hexagonal InScO3 [P63/mmc], -0.75% biaxial strain parallel to (0001) by GLLB-SC → calculated smallest direct gap 4.902 eV
Rb2NiTe2 [Immm], -1% uniaxial strain along [010] by DFT-PBE → lattice constant a 3.916 Å, lattice constant b 8.100 Å, lattice constant c 10.94 Å, density 4.640 g/cm³, mean distance to the nearest neighbour 3.015 Å, shortest distance from Rb to its first shell of neighbours 3.694 Å
orthorhombic Co7Rh [Amm2] by SCAN → density of states within about 0.2 eV of the Fermi level 0.790 states/eV per atom, spin polarisation near the Fermi level -62.86 %, largest spin moment on one atom 1.846 μB
MoReS4, two-dimensional crystal by DFT-PBE → density of states within about 0.2 eV of the Fermi level 0.555 states/eV per atom
trigonal Sn2SiGe3 [P3m1] by DFT (LDA) → density of states within about 0.2 eV of the Fermi level 0.032 states/eV per atom
trigonal Zn3S2Se [P3m1], +1.2% biaxial strain parallel to (11-20) by PBE+D3(BJ) → hole mass (harmonic mean over directions) 0.328 m_e, energy relative to the unstrained cell 2.481 meV/atom, mean in-plane stress, positive in tension 1.593 GPa
trigonal AlMoN2 [P-3m1] by DFT (LDA) → density of states within about 0.2 eV of the Fermi level 0.278 states/eV per atom, mean Fermi velocity 6.549 10⁵ m/s
tetragonal SrFe2PbO6 [P4/mmm] by AM05 → density of states within about 0.2 eV of the Fermi level 0.220 states/eV per atom, spin polarisation near the Fermi level -18.18 %, largest spin moment on one atom 2.948 μB
tetragonal Ag6ZnAl [P4/mmm] by PET-OMAD-S (machine-learned potential) → bulk modulus 111 GPa
rutile SnO2 [P42/mnm] by GW (G0W0@PBEsol) → calculated smallest direct gap 2.032 eV; vs observed: band gap 3.6 eV (n-type)
YIn5N6 [P2/m], on the lattice of YSc5N6 by hybrid DFT (HSE06) → calculated band gap 1.75 eV
beta-cristobalite SiO2 [I-42d] by GLLB-SC → calculated smallest direct gap 10.09 eV; vs observed: SiO2 (P42/mnm): optical gap 8.75 eV (single crystal, 290 K, optical absorption threshold)
tetragonal CsRbBa2Cl6 [P4/mmm] by PET-OMAD-S+D3(BJ) (machine-learned potential) → volume 40.2 Å³/atom
β-Si3N4 [P63/m], started as P63 by DFT-PBEsol → energy relative to the P63/m structure 0.00 meV/atom
trigonal In3Ga2AlN6 [P3m1] by HSE06@PBE → calculated smallest direct gap 1.148 eV
rhombohedral CuIn [R-3m] by DFT (r2SCAN) → density of states within about 0.2 eV of the Fermi level 0.347 states/eV per atom, mean Fermi velocity 12.54 10⁵ m/s
trigonal Zr3TiS5Se3 [P3m1] by HSEsol → calculated smallest direct gap 1.005 eV
Ni8GeSi7 [Pm] by DFT-PBEsol → volume 12.0 Å³/atom
tetragonal SnC [I-4m2] by PET-OMat-S (machine-learned potential) → energy of formation 1.22 eV/atom
cubic MnFe2Si [Fm-3m], uniaxial strain ∥ [111]: -1.2% by MACE-MPA-0 (machine-learned potential) → volume 10.8 Å³/atom; vs observed: unstrained MnFe2Si (Fm-3m): volume 10.92 Å³/atom (diffraction)
cubic MnCoS [P-43m] by DFT-PBEsol (remark: doubtful) → energy relative to the F-43m order 169.2 meV/atom
cubic CaHfO3 by AM05 → lowest optical phonon at the zone centre (negative if imaginary) -157.2 cm⁻¹
NiWO4 [Cmmm], no spin by DFT (r2SCAN) (remark: doubtful: it includes the strain energy of another functional's geometry) → energy relative to the ferromagnetic start 797.0 meV per Ni atom
2H-MoTe2 [P63/mmc], +0.75% biaxial strain in the (0001) plane by rev-vdW-DF2 → strain normal to the (0001) plane -0.384 %
orthorhombic PtNi5 [Cmmm] by DFT-PBE → lattice constant a 3.617 Å, lattice constant b 10.79 Å, lattice constant c 3.618 Å, density 11.49 g/cm³, mean distance to the nearest neighbour 2.510 Å, shortest distance from Ni to its first shell of neighbours 2.485 Å
monoclinic Hf2VN3 [P2/m], +1.2% biaxial strain parallel to (001) by DFT-PBEsol → volume 10.8 Å³/atom
Ni2GaAl [Fm-3m] by DFT (LDA) → lowest optical phonon at the zone centre (negative if imaginary) 162.2 cm⁻¹
orthorhombic InB2N3 [Cmc21], -1.5% biaxial strain parallel to (100) by PBE0@PBE → calculated smallest direct gap 3.207 eV
monoclinic MgZnO2 [Cm] by DFT (r2SCAN) (remark: doubtful) → hole mass (harmonic mean over directions) 0.983 m_e
GeScSb3Te7 [P3m1] by DFT (LDA) → energy of formation -0.35 eV/atom
tetragonal K2HgTiTe4 [I-42m], -1.5% biaxial strain parallel to (001) by DFT-PBE → calculated smallest direct gap 1.152 eV
HfZrS4 [I-4m2] by SevenNet-0+D3(BJ) (machine-learned potential) → elastic constant C44 18.73 GPa